DFT results

- HfZrSe4, two-dimensional (2D) nanosheet: DFT-HSE06 (remark: doubtful: the step to a band edge, which was taken from another method's bands, may not hold here) valence band maximum below the vacuum level 5.97 eV
- RuNiSn8 (I-4c2, tetragonal): SevenNet-0 (machine-learned potential) C44 9.25 GPa, VRH Poisson's ratio 0.409, longitudinal wave velocity of the polycrystalline aggregate 3.229 km s⁻¹, transverse sound velocity v_t of the polycrystalline aggregate 1.269 km s⁻¹, elastic-constant Debye temperature T_D 149.9 K
- CuAg3Cl4 (P-43m, cubic): PBEsol+U atomic volume 23.8 A^3/atom
- InSbSTe2, two-dimensional (2D) nanosheet, fixed BiSbSTe2 cell: DFT-PBE nearest-neighbor distance averaged over all atoms 2.900 Å, z_max − z_min of the atomic positions 6.793 Å, ⟨d_NN⟩ (In site, 3-fold coordination) 2.671 Å
- HfTa2C3 (Cmcm, orthorhombic): DFT (LDA) (remark: doubtful: it includes the strain energy of another functional's geometry) total energy with respect to the I4/mmm-ordered phase -7.827 meV/atom
- BiTeF (P63mc, hexagonal): PBE+D3(BJ) atomic volume 26.7 A^3/atom
- cubic Laves phase CaAl2: DFT-PBEsol unit-cell edge length a 7.937 Å, theoretical density 2.499 g/cm³, nearest-neighbor distance averaged over all atoms 2.968 Å, smallest first-neighbour distance of calcium 3.290 Å, d_max from Ca to its first coordination shell 3.437 Å [expt.: a = 8.06 Å (cF24), density 2.405 g/cm³ (X-ray density)]
- In2B2N3P (Pmm2, orthorhombic): rev-vdW-DF2 formation energy from the elements 0.13 eV per atom
- BaLaInO4 (I4mm, tetragonal): revPBE computed VBM–CBM gap 2.99 eV
- Ni5Ge2Si3 (C2/m, monoclinic): DFT-PBEsol average first-shell bond length around the Ni site 2.692 Å
- MoSeTe, two-dimensional (2D) nanosheet: DFT-PBEsol computed VBM–CBM gap 1.40 eV
- Ge8SSe7 (Cm, monoclinic), uniaxial [010] strain of -0.75%: rev-vdW-DF2 atomic volume 23.3 A^3/atom
- TiGe (F-43m, cubic): GW (G0W0 from LDA) (remark: doubtful: the step to a band edge, which was taken from another method's bands, may not hold here) computed lowest direct band-gap energy E_dir 0.346 eV
- AuAg2Sb3 (Amm2, orthorhombic): DFT (LDA) atomic volume 21.8 A^3/atom
- Ta2O5 (Cmmm, orthorhombic): HSE06@PBE computed lowest direct band-gap energy E_dir 4.578 eV [expt.: Ta2O5 (Amm2): band gap 4.0 eV (powder, diffuse reflectance)]
- MgCd2S3 (P63mc, hexagonal), under 1.5 GPa: DFT-PBE atomic volume 24.4 A^3/atom
- Cd2HgS2Se (P3m1, trigonal): SevenNet-l3i5 (machine-learned potential) atomic volume 27.7 A^3/atom
- CeO2 (I41/amd, tetragonal): PET-OMat-S (machine-learned potential) VRH shear modulus G 21.87 GPa, modulus of elasticity (Hill average) 61.80 GPa, E − E_fluorite 124.8 meV/atom [expt.: CeO2 (cubic fluorite, Fm-3m): shear modulus 82.7 GPa (ceramic, ultrasonic shear sound speed and XRD density); CeO2 (fluorite, Fm-3m): Young's modulus 249 GPa (polycrystal, 298 K)]
- BiSbS3, two-dimensional (2D) nanosheet, in-plane ε_xx = ε_yy = +0.8%: DFT-PBEsol CBM depth below vacuum 5.17 eV
- K2TaNbO6 (Fm-3m, cubic): DFT-r2SCAN atomic volume 12.9 A^3/atom
- CoSnN2 (P3m1, trigonal): PET-OMat-S (machine-learned potential) VRH shear modulus G 30.84 GPa, modulus of elasticity (Hill average) 84.83 GPa, C11 175.8 GPa, C12 72.46 GPa, C13 78.85 GPa, C33 215.0 GPa
- WMoN2 (Pnnm, orthorhombic), ε_biax = -0.8% in the (001) plane: PET-OMat-S (machine-learned potential) strain energy per atom 2.833 meV/atom, half-trace of the in-plane stress tensor (compression negative) -5.591 GPa
- Nb3VC2N2 (R3m, rhombohedral): PET-OMAD-S (machine-learned potential) atomic volume 10.3 A^3/atom
- 3C-SiC, uniaxial [110] strain of +0.75%: DFT-PBE atomic volume 10.6 A^3/atom [expt.: unstrained SiC (F-43m): volume 10.35 Å³/atom (diffraction)]
- Mg2CdZnTe4 (P3m1, trigonal): PET-OMAD-S+D3(BJ) (machine-learned potential) K_0 43 GPa
- SnVGe2 (Pmm2, orthorhombic): DFT-PBE density of states within about 0.2 eV of the Fermi energy 0.646 states/eV per atom
- Ge2SSe, two-dimensional (2D) nanosheet, in-plane ε_xx = ε_yy = +2%: WC lowest zone-centre optic mode frequency (negative when imaginary) 70.77 cm⁻¹
- Sn3SSe2 (Immm, orthorhombic): DFT-PBEsol VRH shear modulus G 31.83 GPa, modulus of elasticity (Hill average) 80.53 GPa, VRH Poisson's ratio 0.265, longitudinal wave velocity of the polycrystalline aggregate 4.095 km s⁻¹, transverse sound velocity v_t of the polycrystalline aggregate 2.315 km s⁻¹, elastic-constant Debye temperature T_D 260.6 K
- AgZnBiS4 (I-4, tetragonal), under 0.5 GPa: DFT-r2SCAN unit-cell edge length a 5.663 Å, lattice constant c 10.74 Å, theoretical density 4.923 g/cm³, nearest-neighbor distance averaged over all atoms 2.378 Å, ⟨d_NN⟩ (Ag site, 4-fold coordination) 2.518 Å
- MnP-type FeAs (Pnma, orthorhombic), ε_biax = +1.5% in the (100) plane: SevenNet-l3i5 (machine-learned potential) atomic volume 13.6 A^3/atom [expt.: unstrained FeAs (Pnma): volume 13.81 Å³/atom (diffraction)]
- GeSi14C (P3m1), +1.6% uniaxial strain along [11-20], other dimensions held: DFT-PBEsol nearest-neighbor distance averaged over all atoms 2.274 Å, smallest first-neighbour distance of silicon 1.929 Å, d_max from Si to its first coordination shell 2.403 Å
- WRuO4 (Cmmm, orthorhombic), under 8 GPa: RPBE density of states within about 0.2 eV of the Fermi energy 0.478 states/eV per atom